Task: estimate the PET-OMAD-S (machine-learned potential) result for HfSiC2 in P6_3mc.
Answer: cell volume per atom 13.1 A^3/atom

Task: estimate the LDA result for ordered Cd0.2Zn0.8Se in I-4m2 (-2.4% biaxial strain in the (001) plane).
Answer: cell volume per atom 22.4 A^3/atom

Task: estimate the LDA result for copper scandium oxide (CuScO2) in P4/mmm.
Answer: cell volume per atom 9.9 A^3/atom
Experiment gives CuScO2 (P63/mmc) a volume of 12.74 Å³/atom (290 K, diffraction).

Task: estimate the PET-OMAD-S (machine-learned potential) result for α-lead difluoride (+3.6% biaxial strain in the (001) plane).
Answer: cell volume per atom 16.4 A^3/atom
Experimentally, unstrained PbF2 (Pnma) has a volume of 16.01 Å³/atom (diffraction).

Task: estimate the PET-OMat-S (machine-learned potential) result for HfMoO4 in P2_1.
Answer: cell volume per atom 11.5 A^3/atom

Q: What does PBEsol give for ZrTi2N3 in P-3m1?
A: The cell volume per atom is 10.1 A^3/atom.

Q: What does r2SCAN give for Cu12Sn3Sb in Pmm2 (+1.5% biaxial strain in the (001) plane)?
A: The cell volume per atom is 14.2 A^3/atom.

Q: What does MACE-MPA-0+D3(BJ) (machine-learned potential) give for titanium orthosilicate (TiSiO4) in P6_3mc?
A: The cell volume per atom is 20.7 A^3/atom.

Task: estimate the PET-OMAD-S+D3(BJ) (machine-learned potential) result for WSTe in Cm.
Answer: cell volume per atom 20.3 A^3/atom

Task: estimate the SevenNet-0 (machine-learned potential) result for Mn3CuZn4 in Im-3m (-2% biaxial strain in the (111) plane).
Answer: cell volume per atom 13.4 A^3/atom

Task: estimate the PBEsol+D3(BJ) result for elemental cadmium (Cd) in R-3m.
Answer: cell volume per atom 19.7 A^3/atom
When Cd (P63/mmc) is measured, the volume is 21.59 Å³/atom (diffraction).

Task: estimate the MACE-MPA-0 (machine-learned potential) result for Zr2GeSiO8 in I-4.
Answer: cell volume per atom 10.6 A^3/atom